First-principles data

In2GaAlO6 [R3], 7.5 GPa by DFT-PBE → volume 10.5 Å³ per atom
ZnTe, (001) biaxial strain, ε = -1% by DFT-PBE → volume 29.2 Å³ per atom [lab value: unstrained ZnTe (F-43m): volume = 28.22 Å³/atom (diffraction)]
GaScO3 [R3c], uniaxial [11-20] strain of +0.8% by PET-OMAD-S (machine-learned potential) → volume 10.6 Å³ per atom
SnSi4C3Ge2 [R3m], 4 GPa by WC → volume 15.1 Å³ per atom